How well do first-principles methods describe Cs2LiVS4 (Fddd)?

Volume
- calculated, MACE-MPA-0 (machine-learned potential): 32.98 Å³/atom
- calculated, LDA: 27.6 Å³/atom
- calculated, PBEsol: 29.72 Å³/atom
- calculated, PBE: 31.93 Å³/atom
- calculated, r2SCAN+rVV10: 29.99 Å³/atom
- calculated, r2SCAN: 31.25 Å³/atom
- calculated, PET-OMat-S (machine-learned potential): 32.27 Å³/atom
- measured: 29.98 Å³/atom (diffraction)